First-principles data

Compound, Symmetry, System, lab value, Functional, Remark, Result
tetragonal ordered Ge0.25Si0.75, P-4m2, biaxially strained by +1.2% in the (100) plane, -, r2SCAN meta-GGA, -, lowest optical phonon at the zone centre (negative if imaginary) 135.9 cm⁻¹
γ-CuTi, -, -1% [001] uniaxial strain, -, DFT (PBEsol), -, density of states within about 0.2 eV of the Fermi level 0.610 states/eV per atom; mean Fermi velocity 3.630 10⁵ m/s
rhombohedral BiMnO3, R3m, -, -, DFT-LDA, doubtful: it includes the strain energy of another functional's geometry, formation energy -1.59 eV per atom
trigonal HfN3TaZr, P3m1, at 20 GPa, -, r2SCAN meta-GGA, -, density of states within about 0.4 eV of the Fermi level 0.328 states/eV per atom
rhombohedral C5Ti8, R-3m, +0.75% [0001] uniaxial strain, -, PET-OMAD-S (machine-learned potential), -, volume 12.1 Å³ per atom
tetragonal LaMnZn2, P4/mmm, non-spin-polarized, -, DFT (PBEsol), -, volume 17.2 Å³ per atom
orthorhombic Ag5HfSn2, Pmm2, biaxially strained by +2% in the (100) plane, -, r2SCAN meta-GGA, -, volume 19.9 Å³ per atom
monoclinic Ge5Sn, C2/m, biaxially strained by -1% in the (001) plane, -, DFT-LDA, -, "energy relative to the unstrained cell 2.063 meV/atom; mean in-plane stress, positive in tension -1.425 GPa"
TaMoPt4Si6, Pm, -, -, r2SCAN meta-GGA, -, density of states within about 0.4 eV of the Fermi level 0.210 states/eV per atom
rhombohedral ordered Sn0.3Si0.2Ge0.5, R3m, +1.6% [0001] uniaxial strain, -, MACE-MPA-0 (machine-learned potential), -, volume 26.1 Å³ per atom
Ba2TiSnO6, P4/mmm, "+1% biaxial strain in the (001) plane, other dimensions held", -, DFT (PBE), -, mean electron effective mass 0.28 electron masses
orthorhombic O8Si3Zr, Immm, -, -, DFT (PBEsol), -, hole mass (harmonic mean over directions) 1.570 m_e
Nb4AsP3, C2, -, -, r2SCAN meta-GGA, -, shortest distance from Nb to its first shell of neighbours 2.530 Å; longest distance from Nb to its first shell of neighbours 2.593 Å
orthorhombic Al8Au3Ti, C222, -, -, WC, -, density of states within about 0.4 eV of the Fermi level 0.404 states/eV per atom
LiHP2O6, R32, -, -, PBE+D3(BJ), -, theoretical smallest direct gap 3.272 eV
TaAs2, C2/m, -, -, DFT (PBEsol), -, volume 17.7 Å³ per atom
WPBr, P-6m2, -, -, PBE+D3(BJ), -, density of states within about 0.2 eV of the Fermi level 0.825 states/eV per atom
Sr2SnZrO6, P4/mmm, -, -, DFT (PBE), -, formation energy -2.71 eV per atom
Hf2SeS, Imm2, -, -, LAK, -, density of states within about 0.2 eV of the Fermi level 0.056 states/eV per atom
ZrS2, -, "sheet, -1.5% biaxial strain in its plane", -, DFT (PBE), -, ionization potential 6.87 eV
tetragonal Ag2PS4Tl, I-42m, -, -, DFT (PBE), -, volume 23.5 Å³ per atom
cubic Ni4O8VZn, F-43m, -, -, PBE+U, -, formation energy -1.53 eV per atom
tetragonal ordered Ba0.5Ca0.5WO4, I-4, at 15 GPa, -, DFT (PBEsol), -, hole mass (harmonic mean over directions) 1.665 m_e
zinc-blende GaP, F-43m, -, hole mass 0.5 m_e (mean value), PW91, -, hole mass (harmonic mean over directions) 0.210 m_e
calcite-type GaBO3, R-3c, -3% biaxial strain in the (0001) plane, "unstrained GaBO3 (R-3c): volume 8.53 Å³/atom (100 K, diffraction)", PET-OMat-S (machine-learned potential), -, volume 8.6 Å³ per atom
LiPdGa2, Fm-3m, at 5 GPa, -, rev-vdW-DF2, -, density of states within about 0.2 eV of the Fermi level 0.228 states/eV per atom; mean Fermi velocity 10.59 10⁵ m/s; shear modulus (Hill average) 32.90 GPa; Young's modulus (Hill average) 89.95 GPa; elastic constant C11 124.0 GPa; elastic constant C12 107.0 GPa
hexagonal Ir2Si, P63/mmc, -, Ir2Si (Pnma): density 17.066 g/cm³ (X-ray), DFT (PBE), -, density 16.41 g/cm³; mean distance to the nearest neighbour 2.528 Å; lattice constant a 4.185 Å; lattice constant c 5.503 Å; mean distance from the Ir site to its first shell of neighbours 2.713 Å
rhombohedral Ag2Ba3, R-3, -1% [11-20] uniaxial strain, -, DFT (PBEsol), -, lattice constant a 10.31 Å; lattice constant c 19.04 Å; density 5.382 g/cm³; mean distance to the nearest neighbour 3.235 Å; shortest distance from Ba to its first shell of neighbours 3.339 Å; longest distance from Ba to its first shell of neighbours 4.046 Å
rhombohedral ordered LiTa0.5Nb0.5O3, R3, "uniaxially strained by +2.4% along [1-100], zero transverse strain", -, PET-OMAD-S (machine-learned potential), -, "energy relative to the unstrained cell 3.694 meV/atom; uniaxial stress, positive in tension 4.554 GPa"
TaNi3GeSi3, Pm, -0.75% biaxial strain in the (001) plane, -, DFT (PBEsol), -, "density of states within about 0.2 eV of the Fermi level 0.405 states/eV per atom; energy relative to the unstrained cell 1.095 meV/atom; mean in-plane stress, positive in tension -1.692 GPa"
CuPt-ordered Ga0.5Al0.5As, R3m, -2.25% [0001] uniaxial strain, -, DFT (PBE), -, volume 23.5 Å³ per atom
HfSn3O8, C222, on the lattice of HfTi3O8, -, DFT (PBEsol), without LO-TO splitting, highest zone-center phonon frequency 944 cm⁻¹